First-principles data

Fr2MoCuI6 in Fm-3m (at 0.5 GPa) was studied in BEEF-vdW (remark: not the ground state), where its V/N equals 39.6 A^3/atom.
Te3SeO8 in C2 was studied in HSE, where its V/N equals 15.1 A^3/atom. Experimentally, Te3SeO8 (P-1) has a volume of 14.64 Å³/atom (diffraction).